Computed values

| Compound | Symmetry | System | Theory | Remark | Theoretical energy band gap [eV] | experimental value |
|---|---|---|---|---|---|---|
| FeSe | P63/mmc | spins ferromagnetic | MS2 | - | 0.00 | - |
| GeSc₂SeTe₃ | R3m | - | r2SCAN | - | 0.00 | - |
| BPd₂ | I4/mcm | - | PBE | - | 0.00 | - |
| Pd₂Si₄TiZr | Pm | - | r2SCAN | - | 0.00 | - |
| MgZn3Te4 | I-42m | +1.6% uniaxial strain along [110], other dimensions held | HSE06@PBE | - | 2.20 | unstrained MgZn3Te4 (alloy, F-43m): band gap 2.4 eV (UV-vis-NIR transmittance) |
| Al₂AsSb | R3m | biaxially strained by +1% in the (0001) plane | PBEsol | - | 0.36 | - |
| Bi₄GeSnTe₈ | - | atomically thin sheet | PBEsol+D3(BJ) | doubtful: the gap is so narrow that the bands may be crossed or inverted | 0.14 | - |
| GeS (germanium monosulfide) | R3m | biaxially strained by -4.5% in the (0001) plane | PBEsol | - | 0.00 | unstrained GeS (Pnma): band gap 1.59 eV (single crystal, room-temperature absorption) |